Sr<sub>2</sub>GdIrO<sub>6</sub> (No. 148) by PBE+U => V/N 14 A^3/atom
CsCl-type ErZn, uniaxial strain ε = +1% along [110] by r2SCAN+D4 => V/N 22 A^3/atom
MgEu (Pm-3m) by PBE => V/N 32 A^3/atom
Ti<sub>3</sub>Bi (No. 194) by PBE => V/N 19 A^3/atom
TiSi<sub>3</sub>O<sub>8</sub> (No. 160) by MACE-MPA-0 (machine-learned potential) => V/N 19 A^3/atom
Cu (No. 225) by PBE => V/N 12 A^3/atom; vs experiment: volume = 11.49 Å³/atom (180 K, diffraction)
Ta5C2N3 (R-3m), at 8 GPa by PBEsol => V/N 10 A^3/atom
MoAsBr (No. 160), P = 2 GPa by PBE+D3(BJ) => V/N 19 A^3/atom
NbWTe4 (P-6m2) by rev-vdW-DF2 => V/N 26 A^3/atom
TaNbO5 (I4mm) by PBE => V/N 19 A^3/atom
rocksalt CsCl by PBE => V/N 45 A^3/atom; vs experiment: volume = 43.24 Å³/atom (diffraction)
Ca<sub>6</sub>SiGeO<sub>2</sub> (No. 44), uniaxial strain ε = +2.4% along [100] by PBE => V/N 22 A^3/atom
SnSi<sub>2</sub>C<sub>3</sub> (No. 156) by revTPSS => V/N 12 A^3/atom
ordered CdSe<sub>0.4</sub>Te<sub>0.6</sub> (No. 119), P = 2 GPa by PET-OMat-S (machine-learned potential) => V/N 32 A^3/atom
L12 CuNi<sub>3</sub>, P = 8 GPa by r2SCAN => V/N 10 A^3/atom
HfTi<sub>2</sub>NbN<sub>4</sub> (No. 25), P = 3 GPa by PBE => V/N 10 A^3/atom
BiNbSe<sub>4</sub> (No. 65) by PBE => V/N 29 A^3/atom
Ta<sub>5</sub>NbN<sub>6</sub> (No. 8) by PET-OMat-S (machine-learned potential) => V/N 12 A^3/atom
Hf<sub>4</sub>Sn<sub>2</sub>CN (No. 164) by WC => V/N 17 A^3/atom
CdPtSe<sub>2</sub> (No. 164) by MACE-MPA-0 (machine-learned potential) (remark: doubtful: it relaxed to a cell whose proportions differ from the given one's by over 8%) => V/N 26 A^3/atom
BeZnSe<sub>2</sub> (No. 156) by PET-MAD-S 1.6 (machine-learned potential) => V/N 20 A^3/atom
Ti<sub>4</sub>Al<sub>2</sub>CN (No. 164), +0.75% isotropic strain within the (0001) plane by PBE => V/N 14 A^3/atom
Nb<sub>6</sub>InPb (No. 200), -3% isotropic strain within the (001) plane by PBEsol => V/N 18 A^3/atom
LaYO<sub>3</sub> (No. 156) by revPBE => V/N 15 A^3/atom